DFT results

According to HSE06+D3, orthorhombic Sb2Se3 in Pnma has a cell volume per atom of 27.6 Å3/atom. When Sb2Se3 (Pnma) is measured, the volume is 27.09 Å³/atom (diffraction). According to N12, chalcopyrite copper aluminium disulphide in #122 has a cell volume per atom of 17.9 Å3/atom. Experimentally, CuAlS2 (I-42d) has a volume of 18.38 Å³/atom (diffraction). At the hybrid DFT (HSE06) level, tetragonal K2LiScCl6 in #87 shows a cell volume per atom of 25.2 Å3/atom. According to MACE-MPA-0 (machine-learned potential), orthorhombic Ti2GeO6 in #21 has a cell volume per atom of 19.2 Å3/atom.